Computed values

PBE0 predicts that InGaN2 in P-4m2 has a computed direct gap Eg,dir of 1.983 eV. When In0.5Ga0.5N (alloy, wurtzite, P63mc) is measured, the band gap is 1.75 eV (film, 295 K, optical absorption). DFT (PBE) gives AlB2-type titanium diboride in P6/mmm, no. 191 (+1% biaxial strain in the (0001) plane) (remark: doubtful) a Drude plasma frequency for light polarized in the basal plane of 3.470 eV. AM05 predicts that Li2Zn2AsP in P-4m2 (1 + 1 superlattice) has a computed Eg of 0.91 eV. GW (G₀W₀@LDA) predicts that BN in F-43m has a computed Eg of 6.24 eV. In the lab, it shows a band gap of 6.22 eV (zincblende). DFT (PBEsol) gives rock salt strontium monosulfide in Fm-3m, no. 225 a cell volume per atom of 26.7 A^3/atom. In the lab, SrS (Fm-3m) shows a volume of 27.14 Å³/atom (diffraction). MACE-MPA-0 (machine-learned potential) predicts that Cu2GaO4Sc in R-3m, no. 166 (1 + 1 superlattice) has an enthalpy of formation of -1.97 eV per atom. DFT (PBE) gives rock-salt RbCl in Fm-3m an elastic stiffness coefficient c44 of 5.22 GPa, a Poisson's ratio (Voigt–Reuss–Hill average) of 0.272, a vL (polycrystal) of 3.024 km/s, an isotropic aggregate VS of 1.693 km/s and a Debye temperature from elastic wave velocities of 167.4 K. Measurements on it find a C44 of 4.75 GPa (single crystal, 222 K), a Poisson's ratio of 0.298 (NaCl structure, polycrystal, 298 K, Voigt-Reuss-Hill average of single-crystal constants, from single-crystal elastic constants), a longitudinal speed of sound of 3.07 km/s (rock salt, 300 K, Hill average of single-crystal elastic constants, ultrasonic pulse), a transverse speed of sound of 1.66 km/s (at 298 K) and a Debye temperature of 168 K (rocksalt, calorimetric, low-temperature limit). WC gives wurtzite indium monophosphide in P63mc, no. 186 a computed Eg of 0.60 eV. When InP (P63mc) is measured, the band gap is 1.42 eV (nanostructure, 300 K, photoluminescence). rSCAN gives cubic BaCl2 in Fm-3m a hole conductivity effective mass (directional harmonic mean) of 1.237 m₀. DFT (PBE) gives B1 scandium(III) nitride (at 2 GPa) a computed Eg of 0.00 eV. In the lab, ScN (Fm-3m) at ambient pressure shows a band gap of 0.9 eV. DFT (r2SCAN) predicts that C6Ca in Pm-3m, no. 221 has a N(E) within ~0.2 eV of EF of 0.475 states/eV per atom. PET-OMAD-S (machine-learned potential) gives B3N2P in Imm2 a Debye temperature from elastic wave velocities of 1338 K.